Simulation summary

* hexagonal CrNiSb [P-62m], +1% biaxial strain in the (0001) plane, other dimensions held: DFT (PBEsol) net magnetic moment μ 1.05 μ_B/atom
* tetragonal NaLaAsI [P4/mmm]: GW (G0W0 from PBE) theoretical lowest direct band-gap energy E_dir 0.263 eV
* GeSiO4 [C2/m], at 3 GPa: DFT (PBEsol) maximum first-shell bond length around oxygen 1.916 angstrom, ΔV/V0 -1.143 %
* hexagonal Pt4GeV [P-6m2], -1.2% biaxial strain in the (0001) plane: DFT (r2SCAN) lattice constant a 4.302 angstrom, lattice constant c 5.604 angstrom, calculated density 16.71 g/cc, mean NN distance 2.563 angstrom, minimum first-shell coordination distance d_min of V 2.484 angstrom, maximum first-shell bond length around vanadium 2.832 angstrom
* cubic KPbCl3: SevenNet-l3i5 (machine-learned potential) frequency of the lowest Γ-point optical mode (negative values denote imaginary frequencies) -50.83 cm⁻¹
* rhombohedral ordered Ge0.25Si0.75 [R3m], -0.75% biaxial strain in the (0001) plane: Tersoff (force field) strain energy 1.524 meV per atom, average in-plane stress (tensile positive) -1.591 GPa
* trigonal ZrTa5C6 [P-3m1]: DFT (PBE) V/N 11.5 Å³ per atom
* β-Ge3N4: DFT (PBE) formation energy per atom -0.03 eV per atom [experiment: Ge3N4 (phase not stated): formation enthalpy = -15.1 kcal/mol, or -0.0935 eV/atom (298 K)]
* W2CoB2 [Immm], at 4 GPa: DFT (PBE) electronic DOS in a window of about ±0.2 eV centered on the Fermi energy 0.470 states/eV per atom
* monoclinic AuIn2Sn2 [C2/c], +2.4% uniaxial strain along [001]: DFT (r2SCAN) (remark: doubtful) strain energy 1.330 meV per atom
* orthorhombic ordered AlP0.75As0.25 [Amm2]: PET-OMAD-S (machine-learned potential) formation energy per atom -0.53 eV per atom
* high quartz (SiO2), +2% biaxial strain in the (10-10) plane: PBE+D3(BJ) theoretical lowest direct band-gap energy E_dir 5.694 eV [experiment: unstrained SiO2 (P42/mnm): optical gap = 8.75 eV (single crystal, 290 K, optical absorption threshold)]
* cubic BaTi2SnO6 [Fm-3m]: DFT (PBE) effective mass of electrons 0.62 m_0
* cubic Tl3CeF6 [Fm-3m]: DFT (PBEsol) (remark: doubtful) electronic DOS in a window of about ±0.2 eV centered on the Fermi energy 0.477 states/eV per atom, spin polarization ratio near the Fermi energy 60.80 %
* monoclinic BaSrTi2O6 [Pm]: DFT (PBE) lattice constant a 4.041 angstrom, length of lattice vector b 3.959 angstrom, lattice constant c 8.073 angstrom, calculated density 5.357 g/cc, mean NN distance 2.060 angstrom, β (conventional cell) 90.39 degrees
* hexagonal CuSe, +0.75% biaxial strain in the (0001) plane: DFT (r2SCAN) theoretical bandgap 0.00 eV
* H4MgCdO4, sheet: DFT (PBE) (remark: doubtful) hole conductivity effective mass (directional harmonic mean) 1.180 m_0
* monoclinic Ga3AlN2AsP [Cm]: DFT-LDA theoretical bandgap 0.00 eV
* monoclinic AlBNP [Cm]: DFT (PBEsol) electronic DOS in a window of about ±0.2 eV centered on the Fermi energy 0.131 states/eV per atom
* SnSi3O8 [C2], +1.5% uniaxial strain along [010]: DFT (PBEsol) strain energy 0.147 meV per atom, uniaxial stress (tension positive) 0.445 GPa
* AlGaAs2 [Cc]: PET-MAD-S 1.6 (machine-learned potential) E − E(P3m1 ordering) 1.014 meV per atom
* cubic TiAlCo4 [F-43m]: MACE-MPA-0 (machine-learned potential) formation energy per atom -0.31 eV per atom
* trigonal CdZn5Se6 [P3m1], on the lattice of CdZn5S6: DFT-LDA mean NN distance 2.311 angstrom, mean bond length between the Se site and its 4 nearest neighbours 2.330 angstrom
* hexagonal WN [P6_3mc], +2% biaxial strain in the (0001) plane: DFT (r2SCAN) V/N 12.1 Å³ per atom [experiment: unstrained WN (P-6m2): volume = 10.23 Å³/atom (diffraction)]
* K4AgInH8 [Cmmm]: PET-OMAD-S (machine-learned potential) V/N 19.0 Å³ per atom
* Cs2NaYCl6 [I4/mmm]: DFT (PBEsol) V/N 30.2 Å³ per atom [experiment: Cs2NaYCl6 (Fm-3m): volume = 30.97 Å³/atom (diffraction)]
* Re3MoO12 [P4/mmm]: DFT (PBE) (remark: doubtful) formation energy per atom -1.74 eV per atom
* CsLuSn2O6 [Amm2], at 1.5 GPa: PBEsol+U theoretical bandgap 0.83 eV
* YAuAl [F-43m]: DFT (PBE) frequency of the lowest Γ-point optical mode (negative values denote imaginary frequencies) 132.3 cm⁻¹
* ScGe2SbS5, 2D sheet, +1% biaxial strain in its plane: hybrid DFT (HSE06) (remark: doubtful) E_vac − E_VBM 6.70 eV
* orthorhombic Sr2RuO2S2 [Imm2], +2% biaxial strain in the (001) plane, other dimensions held: DFT (r2SCAN) mean NN distance 2.332 angstrom, minimum first-shell coordination distance d_min of S 2.406 angstrom, maximum first-shell bond length around sulfur 3.381 angstrom
* monoclinic GaY5N6 [Cm]: DFT (PBE) mean bond length between the Y site and its 4 nearest neighbours 2.308 angstrom